DFT results

We ran GGA-PBE on 2H delafossite copper indium oxide and found that its calculated bandgap is 0.23 eV.
We ran LDA on S4SnV [P3m1, No. 156] (remark: doubtful: it includes the strain energy of another functional's geometry) and found that its heat of formation is -0.67 eV/atom.
We ran rev-vdW-DF2 on CrBr3 [R-3] (-1% biaxial strain in the (0001) plane) and found that its a is 6.258 Å, its c-axis lattice parameter is 18.31 Å, its theoretical density is 4.680 g/cm³, its mean NN distance is 2.496 Å, its shortest Cr–neighbor distance in the first coordination shell is 2.496 Å and its maximum distance from Cr to its first-shell neighbors is 2.498 Å. Experimentally, unstrained CrBr3 (R-3) has a = 6.308, c = 18.35 Å (hexagonal axes). Experimentally, unstrained CrBr3 (hexagonal, R-3) has a density of 4.68 g/cm³ (298 K).
When Ca2Cl2O2Zn [I4/mmm, No. 139] (at a pressure of 5 GPa) is calculated with GGA-PBEsol, the CBM effective mass is 0.70 m0.
We ran GGA-PBE on La2C3 (dilanthanum tricarbide) [I-43d, No. 220] (under biaxial strain of +1.6% in the (001) plane, other dimensions fixed) and found that its average DOS within approximately ±0.4 eV of the Fermi level is 0.673 states/eV per atom, its total energy per atom referenced to zero strain is 5.609 meV per atom and its mean in-plane stress σ∥ (positive = tensile) is 3.199 GPa.
When Hf3O8Zr [P-4m2, No. 115] is calculated with LDA (remark: doubtful), the orientationally averaged effective hole mass (harmonic average) is 1.190 m0.
When GaAlN2 [P3m1] (+1% biaxial strain in the (0001) plane) is calculated with HSE06@PBE, the calculated Eg^dir is 4.120 eV.
When CHf2Ta [Imm2, No. 44] is calculated with r²SCAN, the theoretical density is 13.78 g/cm³, the mean NN distance is 2.301 Å, the a is 3.069 Å, the unit-cell parameter b is 8.166 Å, the c-axis lattice parameter is 5.289 Å and the mean Ta-site bond distance (CN = 2) is 2.164 Å.
We ran r²SCAN on L10 FeNi [P4/mmm, No. 123] and found that its average DOS within approximately ±0.2 eV of the Fermi level is 0.545 states/eV per atom, its average vF is 5.678 10⁵ m/s, its spin polarization near EF is -52.38 % and its maximum site-projected spin moment is 2.870 μB. In the lab, Fe0.5Ni0.5 (alloy, Fm-3m) shows an ordered moment of 2.54 μB (single crystal, for Fe, 300 K, disordered, neutron scattering).
When Si (elemental silicon) [C2/m, No. 12] is calculated with GGA-PBE, the average volume per atom is 21.3 A^3/atom. In the lab, Si (Fd-3m) shows a volume of 20.02 Å³/atom (diffraction).
When NbV [Cmmm] (+2.4% biaxial strain in the (010) plane, other dimensions held) is calculated with GGA-PBE, the average DOS within approximately ±0.2 eV of the Fermi level is 1.794 states/eV per atom, the average vF is 3.683 10⁵ m/s, the total energy per atom referenced to zero strain is 19.83 meV per atom and the mean in-plane stress σ∥ (positive = tensile) is 7.909 GPa.
We ran GGA-PBE on S7Sn3TeTi [R3m, No. 160] (+1.5% biaxial strain parallel to (0001)) and found that its a is 7.799 Å, its c-axis lattice parameter is 17.33 Å, its theoretical density is 4.125 g/cm³, its mean NN distance is 2.556 Å, its shortest Te–neighbor distance in the first coordination shell is 2.938 Å and its maximum distance from Te to its first-shell neighbors is 2.938 Å.
When Cd2V2O7 [C2/m] is calculated with PBE+U, the a is 7.148 Å, the unit-cell parameter b is 9.235 Å, the c-axis lattice parameter is 5.101 Å and the conventional unit cell angle β is 103.5 °. Measurements on it find a = 7.079, c = 4.976 Å (powder X-ray diffraction, on the paper's own axes).
We ran SCAN on AlAs2In5P4 [P3m1, No. 156] and found that its CBM effective mass is 0.07 m0.
We ran rev-vdW-DF2 on C8Ge7Si [P3m1, No. 156] (+1.6% biaxial strain parallel to (0001)) and found that its average DOS within approximately ±0.4 eV of the Fermi level is 0.173 states/eV per atom, its total energy per atom referenced to zero strain is 6.484 meV per atom and its mean in-plane stress σ∥ (positive = tensile) is 4.938 GPa.
When KLiNb2O6 [R3m, No. 160] (R3m ordering, 70% unlike pairs) is calculated with SevenNet-l3i5 (machine-learned potential), the heat of formation is -2.23 eV/atom.
We ran LAK on AgIn6Ni3 [P3m1, No. 156] (-1.2% biaxial strain parallel to (11-20)) and found that its average DOS within approximately ±0.2 eV of the Fermi level is 0.232 states/eV per atom.
We ran MACE-MPA-0 (machine-learned potential) on TiRuP [P-62m] and found that its average volume per atom is 13.8 A^3/atom.
We ran GGA-PBEsol on Al6GaSb7 [I-4m2, No. 119] and found that its a is 4.362 Å, its c-axis lattice parameter is 43.03 Å, its theoretical density is 4.397 g/cm³, its mean NN distance is 2.667 Å, its shortest Sb–neighbor distance in the first coordination shell is 2.657 Å and its maximum distance from Sb to its first-shell neighbors is 2.670 Å.
When CaO6PbTi2 [P4/mmm, No. 123] is calculated with optB86b-vdW, the calculated Eg^dir is 2.049 eV.
We ran GGA-PBE on alpha-aluminium and found that its average DOS within approximately ±0.2 eV of the Fermi level is 0.387 states/eV per atom, its average vF is 14.97 10⁵ m/s, its isotropic shear modulus μ (Hill approximation) is 32.94 GPa, its Hill-averaged Young's modulus is 86.75 GPa, its elastic stiffness constant C11 is 116.3 GPa and its elastic stiffness constant C12 is 60.25 GPa. Experimentally, it has a shear modulus of 26 GPa (fcc), a Young's modulus of 70 GPa (thin rod), a C11 of 112 GPa (single crystal, 293 K) and a C12 of 61.9 GPa (fcc, single crystal, extrapolated to 0 K).
When TaTi [P4/mmm, No. 123] is calculated with GGA-PBE, the theoretical density is 10.59 g/cm³, the mean NN distance is 2.799 Å, the a is 2.799 Å, the c-axis lattice parameter is 4.580 Å and the mean Ti-site bond distance (CN = 12) is 2.951 Å.
When GePd2Pt2Si3 [Pm, No. 6] is calculated with PET-OMat-S (machine-learned potential), the heat of formation is -0.56 eV/atom.
We ran RPBE on an ultrathin sheet of SnO (stannous oxide) (uniaxial strain εyy = +2.4%, y in-plane and ⊥ shortest lattice vector) and found that its electron affinity (EA) is 2.29 eV.